Calculated properties

* C4H20B4Cl2N2O6 (space group P-1), at 0.5 GPa: r2SCAN+D3(BJ) V/N 8.9 Å^3/atom
* monoclinic Re-Au-Cu compound ReAu₃Cu (space group C2/c): DFT (PBEsol) V/N 15.5 Å^3/atom
* tetragonal Co-Ni-Ga compound CoNi₂Ga (space group P4/mmm), -1% biaxial strain parallel to (001): hybrid DFT (HSE06) V/N 11.6 Å^3/atom
* orthorhombic Ni-Au-Ga compound Ni₃Au₂Ga (space group Cmmm): DFT (r2SCAN) V/N 13.3 Å^3/atom
* Mg2Cd3S3Se2 (space group Imm2), +1% uniaxial strain along [001]: DFT (PBEsol) V/N 25.2 Å^3/atom
* InGa2Se3 (space group C2/m): rev-vdW-DF2 V/N 26.5 Å^3/atom
* cubic potassium mercury chloride (KHgCl₃) (space group Pm3̄m): hybrid DFT (HSE06) V/N 29.5 Å^3/atom
* triclinic C₆H₄S₄ (space group P1̄), under an applied pressure of 2 GPa: PET-OMat-S+D3(BJ) (machine-learned potential) V/N 12.4 Å^3/atom [experimental value: C6H4S4 (P-1) at ambient pressure: volume = 14.46 Å³/atom (100 K, diffraction)]
* orthorhombic Ga₂B₂NAs₃ (space group Amm2): optB88-vdW V/N 16.1 Å^3/atom
* triclinic Cd₂Zn₃Te₂O₃ (space group P1): hybrid DFT (HSE06) V/N 18.9 Å^3/atom
* cubic lanthanum lutetium oxide (LaLuO₃) (space group Pm3̄m): revTPSS V/N 14.4 Å^3/atom
* double perovskite Sr₂CrTaO₆, non-spin-polarized: DFT (r2SCAN) V/N 12.1 Å^3/atom